Task: estimate the vdW-DF-cx result for InGaTe2 (P4/ncc) (remark: doubtful: it includes the strain energy of another functional's geometry).
Answer: energy relative to the P3m1 structure -22.02 meV/atom

Task: estimate the PBE+D3(BJ) result for rock-salt NaBr (Fm-3m) (-2.4% biaxial strain in the (001) plane).
Answer: hole mass (harmonic mean over directions) 0.929 m_e, energy relative to the unstrained cell 5.896 meV/atom and mean in-plane stress, positive in tension -1.642 GPa

Q: What does GGA-PBE give for Ti4Mo2BN (P-3m1)?
A: The formation energy is -0.43 eV per atom.

Task: estimate the GLLB-SC result for α-alumina (R-3c) (-3.6% (0001) biaxial strain).
Answer: electron effective mass 0.44 electron masses

Task: estimate the GGA-PBEsol result for Mn3Co3Ga2N2 (Pmmm).
Answer: magnetic moment 0.20 μB per atom

Task: estimate the HSE03 result for a two-dimensional crystal of Ga2SeS (biaxial in-plane strain ε = -2%) (remark: doubtful).
Answer: electron affinity 3.56 eV

Q: What does GGA-PBEsol give for wurtzite MgO (P63mc)?
A: The shear modulus (Hill average) is 41.08 GPa, the Young's modulus (Hill average) is 110.0 GPa, the elastic constant C11 is 195.3 GPa, the elastic constant C12 is 104.2 GPa and the elastic constant C13 is 99.87 GPa.
In the lab, MgO (Fm-3m) shows a Young's modulus of 300 GPa (298 K). In the lab, MgO (periclase, Fm-3m) shows a shear modulus of 131 GPa (298 K, VRH aggregate from single-crystal moduli).

Q: What does r²SCAN give for TiAg (Pm-3m)?
A: The magnetic moment is 0.57 μB per atom.

Task: estimate the GGA-PBE result for Ru2PtNiSi4 (Pm).
Answer: volume 13.7 Å³ per atom

Q: What does DFT-LDA give for In3GaSe3S (P3m1) (+1% (0001) biaxial strain) (remark: doubtful: the gap is so narrow that the bands may be inverted)?
A: The electron effective mass is 0.06 electron masses.

Q: What does SevenNet-l3i5 (machine-learned potential) give for In2GaAlAs4 (Pm) (-3% (100) biaxial strain)?
A: The energy relative to the unstrained cell is 16.01 meV/atom and the mean in-plane stress, positive in tension is -3.306 GPa.

Task: estimate the SevenNet-0 (machine-learned potential) result for ScAl3O6 (R32) (R32 site ordering, fraction of unlike pairs = 38%).
Answer: volume 9.5 Å³ per atom

Q: What does SevenNet-l3i5 (machine-learned potential) give for Al2Nb (P6/mmm) (in the Al2Mo lattice)?
A: The lowest optical phonon at the zone centre (negative if imaginary) is 168.8 cm⁻¹.

Q: What does GGA-PBE give for BeZnO2 (P3m1) (-1% [1-100] uniaxial strain)?
A: The calculated smallest direct gap is 2.117 eV.

Q: What does PET-OMat-S (machine-learned potential) give for Ta3V8W (R3m) (+2.4% (0001) biaxial strain)?
A: The volume is 15.2 Å³ per atom.

Task: estimate the optB88-vdW result for SnSeS (P1) (+1% (001) biaxial strain).
Answer: calculated smallest direct gap 0.832 eV

Q: What does GGA-PBEsol give for Sc3In2N5 (R-3m) (+0.8% (0001) biaxial strain)?
A: The volume is 11.9 Å³ per atom.

Q: What does PBE0+D4 give for CsCu2Br3 (Cmcm) (-1.2% (001) biaxial strain)?
A: The calculated smallest direct gap is 4.069 eV.
When unstrained CsCu2Br3 (Cmcm) is measured, the optical gap is 3.89 eV (powder, photoluminescence excitation peak at room temperature).

Task: estimate the GGA-PBE result for Ti2HfMoC4 (P2/m) (+2.4% uniaxial strain along [001]).
Answer: density of states within about 0.2 eV of the Fermi level 0.396 states/eV per atom, energy relative to the unstrained cell 8.726 meV/atom and uniaxial stress, positive in tension 10.58 GPa

Q: What does rev-vdW-DF2 give for PbSiP2 (R3m) (pressure: 1 GPa)?
A: The lattice constant a is 3.737 Å, the lattice constant c is 25.19 Å, the density is 4.861 g/cm³, the mean distance to the nearest neighbour is 2.350 Å, the shortest distance from Si to its first shell of neighbours is 2.204 Å and the longest distance from Si to its first shell of neighbours is 2.353 Å.

Task: estimate the GGA-PBEsol result for MnAl2Te4 (Fmm2) (-0.8% (001) biaxial strain).
Answer: largest spin moment on one atom 3.985 μB

Task: estimate the DFT-LDA result for Pb3Se2Te (C2/m).
Answer: shortest distance from Te to its first shell of neighbours 3.135 Å and longest distance from Te to its first shell of neighbours 3.162 Å

Task: estimate the GW (G0W0 from PBEsol) result for AlInGa2S6 (R3) (+3% uniaxial strain along [11-20], other dimensions held).
Answer: calculated smallest direct gap 1.849 eV

Task: estimate the GGA-PBE result for WTi3Si3Ge (Pm) (-1.2% (001) biaxial strain).
Answer: volume 15.0 Å³ per atom